TiHf2C2N in I4mm by MACE-MPA-0 (machine-learned potential) → shear modulus (Hill average) 192.9 GPa, Young's modulus (Hill average) 469.0 GPa, elastic constant C11 526.6 GPa, elastic constant C12 163.5 GPa, elastic constant C13 127.6 GPa, elastic constant C33 584.5 GPa
trigonal Te in P3121 by PBE → shear modulus (Hill average) 15.36 GPa, Young's modulus (Hill average) 37.28 GPa, elastic constant C11 30.23 GPa, elastic constant C12 7.04 GPa, elastic constant C13 20.70 GPa [observed: shear modulus 16.7 GPa (polycrystal, 298 K), Young's modulus 41 GPa, C11 32.57 GPa (single crystal), C12 8.6 GPa (trigonal, single crystal), C13 24.9 GPa (trigonal, single crystal, 298 K)]
Sc₂InAlN₄ in No. 10 by PBEsol → shear modulus (Hill average) 129.6 GPa, Young's modulus (Hill average) 323.1 GPa, Poisson's ratio (Hill average) 0.246, longitudinal speed of sound in a polycrystal 8.377 km/s, transverse speed of sound in a polycrystal 4.859 km/s
WMo in No. 65 by PET-MAD-S 1.6 (machine-learned potential) → shear modulus (Hill average) 111.3 GPa, Young's modulus (Hill average) 285.1 GPa, energy relative to the CsCl type structure -10.04 meV/atom, Poisson's ratio (Hill average) 0.281, longitudinal speed of sound in a polycrystal 4.995 km/s, transverse speed of sound in a polycrystal 2.756 km/s
cubic HfO2 in Fm-3m by AM05 → shear modulus (Hill average) 117.5 GPa, Young's modulus (Hill average) 306.6 GPa, elastic constant C11 579.4 GPa, elastic constant C12 102.7 GPa, elastic constant C44 70.06 GPa [observed: HfO2 (P21/c): shear modulus 109.2 GPa (powder, sonic resonance at room temperature); HfO2 (monoclinic, P21/c): Young's modulus 240 GPa (298 K)]
Mg₃ZnO₄ in No. 123 by r2SCAN+rVV10 → shear modulus (Hill average) 120.5 GPa, Young's modulus (Hill average) 294.4 GPa, energy relative to the R-3m structure -1.46 meV/atom
Al in Fm-3m by PET-OMat-S (machine-learned potential) → shear modulus (Hill average) 26.71 GPa, Young's modulus (Hill average) 71.72 GPa, Poisson's ratio (Hill average) 0.343, longitudinal speed of sound in a polycrystal 6.397 km/s, transverse speed of sound in a polycrystal 3.129 km/s, elastic Debye temperature 411.6 K [observed: shear modulus 27 GPa (fcc), Young's modulus 71 GPa (face-centered cubic), Poisson's ratio 0.34 (face-centered cubic), longitudinal speed of sound 6.4 km/s (isotropic material), transverse speed of sound 3.04 km/s (polycrystal, 295 K), Debye temperature 398 K (calorimetric, fitted to heat capacity curve)]
Zr₂SSe₃ in No. 164, P-3m1 ordering, 25% unlike pairs by PBE+D3(BJ) → shear modulus (Hill average) 27.03 GPa, Young's modulus (Hill average) 65.47 GPa, highest zone-centre vibration of the computed cell 316.9 cm⁻¹, energy relative to the P3m1 order 0.004 meV/atom
TiWCo₄ in No. 216 by PET-OMat-S (machine-learned potential) → shear modulus (Hill average) 120.0 GPa, Young's modulus (Hill average) 303.3 GPa, elastic constant C11 345.4 GPa, elastic constant C12 147.7 GPa, elastic constant C44 136.7 GPa, Poisson's ratio (Hill average) 0.263
KLaSn₂O₆ in No. 123 by MACE-MPA-0 (machine-learned potential) → shear modulus (Hill average) 82.01 GPa, Young's modulus (Hill average) 207.6 GPa, Poisson's ratio (Hill average) 0.266, longitudinal speed of sound in a polycrystal 6.465 km/s, transverse speed of sound in a polycrystal 3.652 km/s, elastic Debye temperature 504.1 K
Zr₅Nb₂N₇ in No. 12 by PET-OMAD-S (machine-learned potential) → shear modulus (Hill average) 127.2 GPa, Young's modulus (Hill average) 326.6 GPa, Poisson's ratio (Hill average) 0.284, longitudinal speed of sound in a polycrystal 7.406 km/s, transverse speed of sound in a polycrystal 4.068 km/s, elastic Debye temperature 599.5 K
BaAl₂ in No. 227 by SevenNet-l3i5 (machine-learned potential) → shear modulus (Hill average) 17.82 GPa, Young's modulus (Hill average) 47.31 GPa, elastic constant C11 70.38 GPa, elastic constant C12 33.41 GPa, elastic constant C44 17.38 GPa, Poisson's ratio (Hill average) 0.328
CuPt-ordered GaAlAs2 in R3m by LDA → shear modulus (Hill average) 40.81 GPa, Young's modulus (Hill average) 102.1 GPa, elastic constant C11 128.0 GPa, elastic constant C12 41.07 GPa, elastic constant C13 31.45 GPa
HgZn₅STe₅ in No. 156 by PET-MAD-S 1.6 (machine-learned potential) → shear modulus (Hill average) 22.09 GPa, Young's modulus (Hill average) 57.48 GPa, elastic constant C11 76.34 GPa, elastic constant C12 34.50 GPa, elastic constant C13 28.53 GPa, elastic constant C33 98.84 GPa
VRuSb in F-43m, on the lattice of NbRuSb by LDA+SOC → shear modulus (Hill average) 40.78 GPa, Young's modulus (Hill average) 110.7 GPa, elastic constant C11 196.2 GPa, elastic constant C12 95.92 GPa, elastic constant C44 35.50 GPa, Poisson's ratio (Hill average) 0.357
TlHF2 in P4/mmm by PET-MAD-S 1.6 (machine-learned potential) → shear modulus (Hill average) 22.09 GPa, Young's modulus (Hill average) 59.67 GPa, elastic constant C11 194.6 GPa, elastic constant C12 15.25 GPa, elastic constant C13 19.23 GPa, elastic constant C33 117.2 GPa
HfRu₂IrO₈ in No. 12 by PET-OMat-S (machine-learned potential) → shear modulus (Hill average) 89.60 GPa, Young's modulus (Hill average) 238.0 GPa
TiTa₂MoCo₈ in No. 156 by MACE-MPA-0 (machine-learned potential) → shear modulus (Hill average) 72.74 GPa, Young's modulus (Hill average) 194.6 GPa, elastic constant C11 313.4 GPa, elastic constant C12 152.1 GPa, elastic constant C13 140.9 GPa, elastic constant C33 306.8 GPa
CuCo₇ in No. 123 by PET-OMat-S (machine-learned potential) → shear modulus (Hill average) 87.59 GPa, Young's modulus (Hill average) 225.9 GPa, elastic constant C11 243.8 GPa, elastic constant C12 142.4 GPa, elastic constant C13 149.2 GPa, elastic constant C33 242.0 GPa
GaAlPSb in No. 25 by PBEsol → shear modulus (Hill average) 37.14 GPa, Young's modulus (Hill average) 93.80 GPa, Poisson's ratio (Hill average) 0.263, Vickers hardness (empirical estimate) 5.608 GPa, longitudinal speed of sound in a polycrystal 5.209 km/s
BaSrPCl in No. 123 by PET-OMat-S (machine-learned potential) → shear modulus (Hill average) 20.82 GPa, Young's modulus (Hill average) 52.13 GPa, elastic constant C11 61.81 GPa, elastic constant C12 29.99 GPa, elastic constant C13 11.53 GPa, elastic constant C33 85.64 GPa
ScSb in No. 194 by AM05 → shear modulus (Hill average) 11.18 GPa, Young's modulus (Hill average) 31.29 GPa, Poisson's ratio (Hill average) 0.399
NbWO₄ in No. 65 by PET-OMAD-S (machine-learned potential) → shear modulus (Hill average) 115.5 GPa, Young's modulus (Hill average) 302.4 GPa
K₂Ca₂AsP in No. 99 by MACE-MPA-0 (machine-learned potential) → shear modulus (Hill average) 10.13 GPa, Young's modulus (Hill average) 26.56 GPa, elastic constant C11 47.14 GPa, elastic constant C12 6.70 GPa, elastic constant C13 16.37 GPa, elastic constant C33 37.51 GPa
FeMnB₂ in No. 119 by MACE-MPA-0 (machine-learned potential) → shear modulus (Hill average) 203.9 GPa, Young's modulus (Hill average) 481.5 GPa, elastic constant C11 415.9 GPa, elastic constant C12 178.3 GPa, elastic constant C13 140.9 GPa, elastic constant C33 513.6 GPa
GeO₂ in No. 205 by r2SCAN → shear modulus (Hill average) 171.0 GPa, Young's modulus (Hill average) 426.4 GPa, elastic constant C11 504.4 GPa, elastic constant C12 169.5 GPa, elastic constant C44 173.4 GPa [observed: GeO2 (amorphous, glass): Young's modulus 43.3 GPa; GeO2 (tetragonal, P42/mnm): shear modulus 150 GPa]
In₂Ga₃AlP₆ in No. 8 by GFN1-xTB (tight binding) → shear modulus (Hill average) 22.25 GPa, Young's modulus (Hill average) 59.55 GPa, Poisson's ratio (Hill average) 0.338, longitudinal speed of sound in a polycrystal 4.615 km/s, transverse speed of sound in a polycrystal 2.283 km/s, elastic Debye temperature 276.0 K
YGa₂AlN₄ in No. 111 by PET-MAD-S 1.6 (machine-learned potential) → shear modulus (Hill average) 69.31 GPa, Young's modulus (Hill average) 182.6 GPa, elastic constant C11 230.8 GPa, elastic constant C12 137.8 GPa, elastic constant C13 135.4 GPa, elastic constant C33 219.6 GPa
hexagonal CdTe, wurtzite-type initial configuration by r2SCAN → shear modulus (Hill average) 13.57 GPa, Young's modulus (Hill average) 36.62 GPa, elastic constant C11 59.23 GPa, elastic constant C12 33.32 GPa, elastic constant C13 27.15 GPa [observed: CdTe (F-43m): shear modulus 14.2 GPa, Young's modulus 37.3 GPa]
CGeSi4 in Imm2 by GFN1-xTB (tight binding) → shear modulus (Hill average) 55.13 GPa, Young's modulus (Hill average) 141.8 GPa
Si₃Ge₈C in No. 6 by PET-OMat-S (machine-learned potential) → shear modulus (Hill average) 48.37 GPa, Young's modulus (Hill average) 118.6 GPa, Poisson's ratio (Hill average) 0.226, Vickers hardness (empirical estimate) 7.304 GPa, longitudinal speed of sound in a polycrystal 5.472 km/s, transverse speed of sound in a polycrystal 3.254 km/s
Ta₃NbC₄ in No. 25 by PET-OMat-S (machine-learned potential) → shear modulus (Hill average) 114.0 GPa, Young's modulus (Hill average) 300.1 GPa